{"formula": "Ga2HgSe2", "sg": "P6_3/mmc", "xc": "HSE06+D3", "theoretical least direct gap [eV]": 1.11, "theoretical band gap with spin-orbit coupling [eV]": 0.23, "density [g/cm³]": 6.60, "energy above competing phases [meV/atom]": 91}
{"formula": "GaV6As", "sg": "Pm-3", "xc": "r2SCAN+rVV10", "remark": "the magnetic order is undecided", "net magnetic moment [μB per atom]": 0.14}
{"formula": "SnHf7O16", "sg": "I-4m2", "xc": "DFT-PBEsol", "net magnetic moment [μB per atom]": 0.00}
{"formula": "Pb2GeTa4O13", "sg": "P1", "case": "temperature: 300", "xc": "Boltzmann equation in r2SCAN", "mean lattice thermal conductivity at 300 K by the Boltzmann equation in r2SCAN [W/(m K)]": 1.76, "lattice thermal conductivity in its worst direction at 300 K by the Boltzmann equation in r2SCAN [W/(m K)]": 1.49, "ratio of the best direction's lattice thermal conductivity to the worst's at 300 K by the Boltzmann equation in r2SCAN": 1.36, "mean width of the phonons, as a share of their frequency, in r2SCAN at 300 K [%]": 3.3, "share of the lattice thermal conductivity that is tunnelling between modes at 300 K by the Boltzmann equation in r2SCAN [%]": 27.41}
{"formula": "Hg2SiSe4", "sg": "I-42m", "xc": "DFT-HSE06", "theoretical band gap [eV]": 1.67}
{"formula": "Al10NiMgTl2F36", "sg": "P-1", "xc": "DFT-r2SCAN", "volume [Å³ per atom]": 12.2}
{"formula": "arsenic pentoxide", "sg": "Pnma", "xc": "DFT-HSE06", "theoretical band gap [eV]": 2.95}
{"formula": "BeSiS3", "sg": "Cmc2_1", "xc": "r2SCAN with the gap of HSE06, with independent particles", "highest principal long-wave refractive index": 2.42, "energy of the single oscillator that stands for its dispersion [eV]": 7.0}
{"formula": "Tc3YSi2", "sg": "Cccm", "xc": "r2SCAN+rVV10", "density [g/cm³]": 7.49, "energy above competing phases [meV/atom]": 180, "cohesive energy [eV/atom]": 6.13, "states at Fermi level [per eV per atom]": 0.84}
{"formula": "Sn2Au", "sg": "P-3m1", "measured": "Sn2Au (ε, orthorhombic, Pbca): density = 10.07 g/cm³", "xc": "r2SCAN+rVV10", "density [g/cm³]": 9.93, "energy above competing phases [meV/atom]": 39, "cohesive energy [eV/atom]": 3.65, "states at Fermi level [per eV per atom]": 0.39}
{"formula": "layered lithium niobite", "xc": "DFT-r2SCAN", "density [g/cm³]": 5.75, "energy above competing phases [meV/atom]": -116, "cohesive energy [eV/atom]": 6.03}
{"formula": "Cu2Y2O5", "sg": "Pna2_1", "measured": "formation enthalpy = -2210 kJ/mol (powder, 298.15 K)", "xc": "r2SCAN+U", "formation energy [eV per atom]": -2.54}
{"formula": "lead(II) arsenate", "sg": "P2_1/c", "case": "temperature: 900, bands: hse06, carriers: electrons, doping: 19", "xc": "perturbation theory (r2SCAN)", "electronic permittivity, as AMSET was given it": 4.4}
{"formula": "Cd4Hg4PoTe7", "sg": "F-43m", "xc": "r2SCAN+rVV10", "bulk modulus [GPa]": 42}
{"formula": "calcium metavanadate", "sg": "P4/nbm", "case": "temperature: 300", "xc": "Boltzmann equation in PET-MAD, on a structure that the potential relaxed and DFT didn't", "mean lattice thermal conductivity at 300 K by the Boltzmann equation in a learned potential [W/(m K)]": 1.81, "lattice thermal conductivity in its best direction at 300 K by the Boltzmann equation in a learned potential [W/(m K)]": 2.17, "lattice thermal conductivity in its worst direction at 300 K by the Boltzmann equation in a learned potential [W/(m K)]": 1.63, "ratio of the best direction's lattice thermal conductivity to the worst's at 300 K by the Boltzmann equation in a learned potential": 1.33, "mean lattice thermal conductivity with one isotope of each element at 300 K by the Boltzmann equation in a learned potential [W/(m K)]": 1.81, "mean width of the phonons, as a share of their frequency, at 300 K by the Boltzmann equation in a learned potential [%]": 3.44}
{"formula": "tetragonal diplatinum silicide", "xc": "DFT-r2SCAN", "root-mean-square Fermi velocity [10⁵ m/s]": 11.65}
{"formula": "AlKTe2", "sg": "I-42d", "xc": "r2SCAN+rVV10", "formation energy [eV per atom]": -0.91}
{"formula": "BiMg3N", "sg": "Pm-3m", "xc": "DFT-r2SCAN", "volume [Å³ per atom]": 17.0}
{"formula": "Ti4B2C2O", "sg": "P-3m1", "xc": "DFT-r2SCAN", "phonon-limited resistivity at 300 K along the best direction in r2SCAN [μΩ cm]": 10.79, "ratio of the highest to the lowest resistivity by direction in r2SCAN": 3.86, "phonon-limited resistivity at 77 K by Ziman's formula [μΩ cm]": 0.54, "rise of the phonon-limited resistivity with temperature at 300 K in r2SCAN [% per K]": 0.504, "Drude lifetime of the electrons at 300 K in r2SCAN [fs]": 23.7, "plasma energy in r2SCAN [eV]": 3.79}
{"formula": "Nb8LiO10", "sg": "I4_1/amd", "xc": "DFT-r2SCAN", "formation energy [eV per atom]": -2.30}
{"formula": "InHo", "sg": "Pm-3m", "xc": "r2SCAN, for the best-conducting or the mean polarisation", "remark": "above a zero of ε1 at 0.63 eV that is too damped to count", "energy of the lowest plasmon for the best-conducting or the mean polarisation [eV]": 12.80}
{"formula": "LuS2", "sg": "P4/nmm", "xc": "vdW-DF3-opt2", "volume [Å³ per atom]": 18.5}
{"formula": "PdTb2BaO5", "sg": "Pnma", "xc": "DFT-PBEsol", "formation energy [eV per atom]": -2.76}
{"formula": "MoCsOBr2F3", "sg": "C2/m", "xc": "rev-vdW-DF2", "formation energy [eV per atom]": -2.04}